Computed values

Task: estimate the hybrid DFT (HSE06) result for potassium hydroxide (Cmc21, No. 36).
Answer: computed band gap 5.6 eV

Task: estimate the DD-RSH-CAM result for BeSiO3 (Aem2, No. 39).
Answer: computed band gap 10.4 eV

Task: estimate the hybrid DFT (HSE06) result for CsCd2ScTe4 (P3m1).
Answer: computed band gap 1.8 eV

Task: estimate the HSEsol result for Mg3CdS4 (Pm).
Answer: computed band gap 3.6 eV

Q: What does hybrid DFT (HSE06) give for NaNdSe2 (P-3m1) (remark: 4f levels left out)?
A: The computed band gap is 2.5 eV.

Task: estimate the DFT (r2SCAN) result for HfTi4Nb2Ga2 (I4/mmm, No. 139).
Answer: computed band gap 0.0 eV

In experiments on Bi2O3 (phase not stated), the band gap is 2.8 eV (n-type electrode).
Q: What does r²SCAN+rVV10 give for Bi2O3 (C2/m)?
A: The computed band gap is 3.1 eV.

Task: estimate the DFT-PBE result for samarium borate (Pnma, No. 62) (remark: 4f levels left out).
Answer: computed band gap 4.7 eV

Q: What does r²SCAN+rVV10 give for TiMnIr4Al2 (P4/mmm)?
A: The computed band gap is 0.0 eV.

Task: estimate the hybrid DFT (HSE06) result for CuHgSeBr (Pmma, No. 51).
Answer: computed band gap 1.8 eV

When In0.5Al0.5P (zincblende random alloy, F-43m) is measured, the smallest direct gap is 2.6 eV (film, low-temperature optical absorption).
Q: What does r²SCANh give for InAlP2 (Pna21, No. 33)?
A: The computed band gap is 2.6 eV.

As measured, KCu4S3 (P4/mmm) has a band gap of 0 eV (metallic, no gap).
Q: What does HSEsol give for KCu4S3 (P4/mmm, No. 123)?
A: The computed band gap is 0.0 eV.

Task: estimate the r²SCAN+U result for RbMo2Br4Cl3 (C2, No. 5).
Answer: computed band gap 2.8 eV

Q: What does hybrid DFT (HSE06) give for Ga2AlTe3 (C2/m, No. 12)?
A: The computed band gap is 1.6 eV.

Task: estimate the hybrid DFT (HSE06) result for Rb4N5(N3)I2 (Pmm2, No. 25).
Answer: computed band gap 4.8 eV

Q: What does DFT (r2SCAN) give for brownmillerite Sr2Co2O5 (Ima2, No. 46)?
A: The computed band gap is 0.0 eV.